Simulation summary

PBEsol+D3 gives MgAs2O6 (P-31m) a calculated direct band gap of 2.670 eV.

PET-OMat-S (machine-learned potential) predicts that LaNiNb2O7Br (P4/mmm) has a stiffness matrix element C44 of 39.84 GPa, a ν_VRH of 0.319, a polycrystalline longitudinal elastic wave velocity vl of 6.420 km s⁻¹, a polycrystalline shear wave velocity of 3.307 km s⁻¹ and a Debye temperature derived from elastic moduli of 442.7 K.

SCAN predicts that ScRh4Ga3 (Pmmm) has a D(E) averaged from about 0.2 eV below to about 0.2 eV above EF of 0.302 states/eV per atom.

MACE-MPA-0 (machine-learned potential) gives Sr2CoZnO2S2 (P3m1) a lowest optical phonon frequency at Γ (imaginary shown as negative) of 58.61 1/cm.

r²SCAN predicts that Hg2GePbP4 (I-4) has an enthalpy of formation of 0.09 eV per atom.

PBEsol predicts that ScAlSi2 (P-3m1) (remark: without LO-TO splitting) has a highest Γ-point phonon frequency of 424 1/cm.

PBEsol+D3(BJ) gives Li3ClI2 (Imm2) an electron effective mass of 0.38 m_e.

As measured, unstrained SrB2O4 (Pbcn) has a refractive index of 1.65 (powder, at 589 nm, middle principal value, grain immersion). HSE06 predicts that SrB2O4 (Cccm) (on the lattice of CaB2O4) has a threshold energy for strong absorption (10 per micrometer) of 10.74 eV, an optical reflectivity at a wavelength of 589 nm of 6.189 %, a refractive index at 589 nm of 1.662, an optical extinction coefficient at a wavelength of 589 nm of 0.000, a refractive index at 193 nm of 1.767 and an optical extinction coefficient at a wavelength of 193 nm of 0.000.

r²SCAN predicts that Pb3Zn5S8 (P3m1) has an enthalpy of formation of -0.73 eV per atom.

HISS gives Pb2CdSnTe4 (R-3m) an electron effective mass of 0.13 m_e.

r²SCAN gives Rb2AsSiH (P2_1/m) a volume per atom of 27.7 Å3/atom.

PBEsol gives UFe2P2 (P4/nmm) ((001) plane strained biaxially by +0.5%) a volume per atom of 13.2 Å3/atom.

PBEsol gives Li3GdSb2 (P-3m1) a D(E) averaged from about 0.2 eV below to about 0.2 eV above EF of 0.489 states/eV per atom, a spin polarization around the Fermi energy of -81.99 % and a maximum site-projected spin moment of 6.777 Bohr magnetons.

PBEsol gives FeNiCu2 (I-4m2) (at the lattice parameters of FePtCu2) a net magnetic moment μ of 0.90 μ_B/atom.

r²SCAN gives Ni5GaP (P4/mmm) (+2% biaxial strain in the (100) plane, other dimensions held) a mean nearest-neighbour distance of 2.327 Å, a d_min(Ni–first shell) of 2.228 Å and a longest Ni–neighbour distance in the first coordination sphere of 2.575 Å.

r²SCAN predicts that Pb3SnTeSSe2 (C2/m) (remark: doubtful) has a direction-averaged hole mass mh (harmonic mean) of 0.160 m_e.